First-principles data

orthorhombic Ca2 F1 P1 [Pmmn]
functional: r2SCAN
mean atomic volume: 21.2 A^3/atom

monoclinic Cu15 O16 Sr8 Tl1 [C2/m]
functional: HSE06
mean atomic volume: 15.7 A^3/atom

enargite-type Cu3PSe4
functional: r2SCAN
mean atomic volume: 20.4 A^3/atom
measured: volume 20.39 Å³/atom (diffraction)

orthorhombic Gd2 Hg1 [Pnma]
functional: r2SCAN+rVV10
mean atomic volume: 27.9 A^3/atom

monoclinic Ge1 Na2 Se3 [P21/c]
functional: r2SCAN
mean atomic volume: 26.8 A^3/atom

triclinic La2 O24 P4 S1 Ta2 Te1 [P1]
functional: HSE06
mean atomic volume: 16.2 A^3/atom

triclinic S28 Si5 Y12 [P1]
functional: r2SCAN
mean atomic volume: 21.1 A^3/atom

hexagonal Hf4 N3 Zn1 [P63/mmc]
functional: PBEsol
mean atomic volume: 13.3 A^3/atom

monoclinic Ag8 Cd4 Se8 Si3 Te8 Ti1 [C2]
functional: r2SCAN+rVV10
mean atomic volume: 28.1 A^3/atom

monoclinic B8 Nb1 Pd15 [Cm]
functional: r2SCAN
mean atomic volume: 12.8 A^3/atom

orthorhombic Ga4 La2 O9 [Pbam]
functional: r2SCAN
mean atomic volume: 13.2 A^3/atom

cubic Al16 Pd7 Ti6 [Fm-3m]
functional: r2SCAN+rVV10
mean atomic volume: 15.4 A^3/atom